DFT results

With PBE, we obtain for RbCaInP2 [P-4m2] (+2.4% biaxial strain in the (001) plane, other dimensions held) a computed smallest direct gap of 0.669 eV.
Calculations on ordered Ba<sub>0.5</sub>Sr<sub>0.5</sub>TiO<sub>3</sub> [Fm-3m] with LDA yield a computed smallest direct gap of 1.744 eV. In the lab, Ba0.5Sr0.5TiO3 (alloy, Pm-3m) shows a smallest direct gap of 3.96 eV (film, optical transmittance).
With HSE06@PBE, we obtain for ordered Sn<sub>0.5</sub>Si<sub>0.5</sub>O<sub>2</sub> [F222] (-2% equibiaxial strain in (001)) a computed smallest direct gap of 4.156 eV.
With HSE06@PBE, we obtain for Al5PAs2Sb2 [Cm] a computed smallest direct gap of 1.750 eV.
With PBE+D3(BJ), we obtain for CdSnO<sub>2</sub> [P4/nmm] a computed smallest direct gap of 1.333 eV.
With GW (G0W0@PBE), we obtain for CuAlTi<sub>2</sub>O<sub>6</sub> [R3] a computed smallest direct gap of 1.889 eV.
With PBE0@PBE, we obtain for Ga<sub>3</sub>PAs<sub>2</sub> [P3m1] (+1% equibiaxial strain in (0001)) a computed smallest direct gap of 1.790 eV.
With HSE06@PBE, we obtain for GeSi<sub>2</sub>O<sub>6</sub> [C2] a computed smallest direct gap of 6.682 eV.